Computed values

Formula & Symmetry & Functional & Result & experiment \\
\hline
Mg3Tc2H15 & R3 & r²SCAN & maximum local magnetic moment 0.44 μ_B; saturation magnetization 0.00 T; ferromagnetic stabilization energy relative to the lowest competing magnetic order -1 meV per magnetic atom & - \\
BaHgSn & P-6m2 & r²SCAN & atomic volume 34.6 Å3/atom & BaHgSn (P63/mmc): volume = 33.17 Å³/atom (diffraction) \\